| Compound | Space group | Case | experiment | Theory | Volume [Å³ per atom] |
|---|---|---|---|---|---|
| PbBi5 | P-62m, #189 | pressure: 6 GPa | - | DFT (PBEsol) | 27.6 |
| Ca3SiSe | Imma, #74 | -2% isotropic strain within the (001) plane | - | DFT (PBEsol) | 29.2 |
| GeBi2Sb2Se7 | P3m1, #156 | - | - | DFT (LDA) | 25.4 |
| boron nitride | P63/mmc, #194 | NiAs-type input structure | BN (F-43m): volume 5.91 Å³/atom (diffraction) | DFT (LDA) | 5.3 |
| potassium fluoride | Fm-3m, #225 | - | volume 19.11 Å³/atom (diffraction) | optB86b-vdW | 18.9 |
| BiSb3Se3Te3 | R3m, #160 | - | - | DFT (LDA) | 28.9 |
| BaHfSb2 | I4/mmm, #139 | - | - | DFT (PBEsol) | 30.7 |
| gallium | Cmce, #64 | -1.2% isotropic strain within the (001) plane | unstrained Ga (Cmce): volume 19.47 Å³/atom (diffraction) | RPBE+D3 | 19.8 |
| Hg3Bi2S2Cl8 | C2/m | -1% biaxial strain in the (001) plane | unstrained Hg3Bi2S2Cl8 (C2/m): volume 26.40 Å³/atom (293 K, diffraction) | PBE+D3(BJ) | 26.5 |
| Sn2SiGeO8 | Pmmm | -1% biaxial strain in the (001) plane | - | PET-OMat-S+D3(BJ) (machine-learned potential) | 10.5 |
| SiGe9 | Imm2, #44 | - | - | GFN1-xTB (tight binding) | 24.1 |
| ZrTaSi2 | Pmmm, #47 | - | - | PET-OMAD-S (machine-learned potential) | 16.4 |
| FePdB2 | Amm2, #38 | - | - | PET-OMat-S (machine-learned potential) | 9.3 |
| L10 NiZn | - | uniaxially strained by -3% along [100] | unstrained NiZn (P4/mmm): volume 12.19 Å³/atom (diffraction) | PET-OMat-S (machine-learned potential) | 11.9 |
| Ba5ScMn2O10 | I4/mmm, #139 | - | - | PBE+U | 16.1 |
| HfZrTi2Si8 | Amm2 | -2% biaxial strain in the (001) plane | - | DFT (PBEsol) | 14.7 |